Computed values

- NaTl-type lithium aluminide: optB86b-vdW calculated band gap Eg 0.00 eV; vs experimental value: band gap 0 eV (NaTl type, metallic, no gap)
- scandium oxide (R-3c, no. 167), uniaxial strain ε = +1% along [0001]: HSE06 calculated Eg (direct) 6.199 eV; vs experimental value: unstrained Sc2O3 (Ia-3): band gap 6.0 eV (approximate)
- Ga2PAs (Cm, no. 8), with the lattice vectors of In2PAs: PBE mean nearest-neighbour distance 2.597 Å, average distance from the Ga site to its 4 nearest neighbors 2.630 Å
- TiSiC2 (P3m1, no. 156), with the lattice vectors of HfSiC2: PBEsol low-frequency dielectric constant 20.9
- AgPd2FeO4 (C2/m, no. 12): PBE (remark: doubtful: it includes the strain energy of another functional's geometry) formation energy -0.60 eV per atom
- Ag (Fm-3m): GFN1-xTB (tight binding) G_Hill 21.12 GPa, VRH Young's modulus 59.66 GPa, second-order elastic constant C11 131.0 GPa, second-order elastic constant C12 104.4 GPa, second-order elastic constant C44 28.80 GPa; vs experimental value: shear modulus 30 GPa (bulk), Young's modulus 80 GPa (fcc, 293 K), C11 120 GPa (fcc, single crystal, 298 K), C12 90 GPa (fcc, single crystal), C44 46.1 GPa (A1, single crystal, 298 K, adiabatic)
- In4P2BiSb (R3m, no. 160): r2SCAN V/N 31.0 Å^3/atom
- Cu2CdSiSe4 (I-4), +2.4% biaxial strain in the (001) plane, other dimensions held: PET-OMAD-S (machine-learned potential) E(ε) − E(0) 10.63 meV/atom, average in-plane normal stress (+ tensile, − compressive) 3.022 GPa
- cubic perovskite lead metastannate: PBEsol unit cell dimension a 4.079 Å, ρ 9.151 g/cm^3, mean nearest-neighbour distance 2.208 Å; vs experimental value: PbSnO3 (phase not stated): density 8.1 g/cm³
- manganese gallium nitride (Pm-3m, no. 221), collinear AFM, moments changing sign from one (111) plane to the next: PBE ρ 7.476 g/cm^3, mean nearest-neighbour distance 2.053 Å
- In2GaAlO6 (Cm, no. 8), uniaxial strain ∥ [010]: -3%, transverse dimensions constant: PBE hole conductivity effective mass (directional harmonic mean) 2.548 m_0
- MgCdSn2O6 (R3): LDA hole conductivity effective mass (directional harmonic mean) 2.171 m_0
- Cu2SSe (P3m1, no. 156), under biaxial strain of -2.25% in the (0001) plane: r2SCAN near-Fermi-level density of states (DOS, window half-width ≈ 0.4 eV) 0.316 states/eV per atom
- Mg5ZnO6 (C2/m, no. 12): PBE d_min(Zn–first shell) 2.156 Å, largest Zn–ligand distance in the first coordination shell 2.160 Å
- lanthanum lutetium oxide (C2/m, no. 12): PBE0@PBE calculated band gap Eg 6.47 eV; vs experimental value: LaLuO3 (perovskite, Pnma): optical gap 5.6 eV
- SnCN2 (R-3m, no. 166): MACE-MPA-0 (machine-learned potential) V/N 16.8 Å^3/atom
- SnGe3S4 (Cmmm, no. 65): PBE0 calculated band gap Eg 0.00 eV; vs experimental value: Ge0.75Sn0.25S (Pnma): band gap 1.4 eV (nanostructure, diffuse reflectance)
- Si2GeO6 (C222, no. 21), uniaxial strain ε = +1.6% along [100]: PET-OMat-S (machine-learned potential) V/N 15.0 Å^3/atom
- W3MoS8 (Pmm2), -1% biaxial strain in the (010) plane: optB88-vdW calculated band gap Eg 0.82 eV; vs experimental value: Mo0.25W0.75S2 (alloy, P63/mmc): band gap 2.27 eV (1 layer, 300 K, scanning tunnelling spectroscopy)
- chlorine, two-dimensional crystal: WC near-Fermi-level density of states (DOS, window half-width ≈ 0.4 eV) 0.413 states/eV per atom
- SiC (P3m1): PW91 energy relative to the P63mc phase 1.06 meV/atom
- Dy9Nb4Ni (P63/mmc, no. 194): PBE (remark: 4f levels left out) calculated band gap on the k-point mesh, which may exceed the true gap (0 if below 0.1 eV) 0.00 eV
- t-zirconia, under biaxial strain of -1.2% in the (110) plane: PBE V/N 11.3 Å^3/atom; vs experimental value: unstrained ZrO2 (P42/nmc): volume 11.16 Å³/atom (diffraction)
- ScGe2SbTe5 (P3m1): LDA calculated Eg (direct) 0.287 eV
- HfNiGeSi (Pm, no. 6), +2.4% biaxial strain parallel to (001), zero out-of-plane strain: PBE (remark: doubtful) E(ε) − E(0) 13.53 meV/atom
- MgZnPI (P3m1, no. 156), under biaxial strain of +1.6% in the (0001) plane: AM05 (remark: without LO-TO splitting) top zone-centre optical mode 377 1/cm
- Pr2SnPb2 (P4/mbm, no. 127): PET-OMat-S (machine-learned potential) (remark: without LO-TO splitting) top zone-centre optical mode 140 1/cm
- Pb2Se2VO8Cl (P21, no. 4): LDA conduction-band effective mass 2.02 m_0
- Li2TaNbO6 (R3, no. 146), sheared by +4.5% between the [1-100] and [11-20] axes: HSE06 calculated Eg (direct) 4.942 eV
- NiPt3Si4 (I4mm, no. 107): MACE-MPA-0 (machine-learned potential) V/N 13.8 Å^3/atom
- Cu2TeSe (P-6m2, no. 187): MACE-MPA-0 (machine-learned potential) formation energy -0.06 eV per atom
- Hf5CN4 (R-3m, no. 166), under biaxial strain of -0.8% in the (0001) plane: PBE strain perpendicular to the (0001) plane 0.609 %